PBE run on AlGaO3 (space group R3c) finished: cell volume per atom = 9 Å³/atom
PBEsol run on Al4Ga3P5As2 (space group R3m) finished: cell volume per atom = 21 Å³/atom
LDA run on Cd2PI (space group R3m), +3% uniaxial strain along [1-100] finished: cell volume per atom = 30 Å³/atom
PBE run on MgIrAs2 (space group R3m) finished: cell volume per atom = 24 Å³/atom
PBE run on Mn (space group Im-3m) (remark: not the ground state) finished: cell volume per atom = 11 Å³/atom [measured: Mn (I-43m): volume 12.20 Å³/atom (diffraction)]
RPBE run on cubic cesium cadmium chloride (space group Pm-3m) finished: cell volume per atom = 33 Å³/atom [measured: volume 28.12 Å³/atom (diffraction)]
Stillinger-Weber (force field) run on ordered ZnSe0.5Te0.5 (space group P2) (remark: doubtful: it relaxed to a cell whose proportions differ from the given one's by over 8%) finished: cell volume per atom = 24 Å³/atom
PBE run on In4GaP2As3 (space group Imm2), +1% biaxial strain parallel to (100) finished: cell volume per atom = 28 Å³/atom
SevenNet-l3i5 (machine-learned potential) run on CoAg2Cu (space group Ama2), uniaxial strain ∥ [010]: +2% finished: cell volume per atom = 15 Å³/atom
PET-OMAD-S (machine-learned potential) run on W4SiGe5 (space group Imm2) finished: cell volume per atom = 20 Å³/atom
PBEsol run on HfTa4NbC6 (space group P3m1), uniaxial strain ∥ [11-20]: +1.2% finished: cell volume per atom = 11 Å³/atom
r2SCAN run on ScGe2TaO6 (space group Fm-3m), at a pressure of 4.5 GPa finished: cell volume per atom = 13 Å³/atom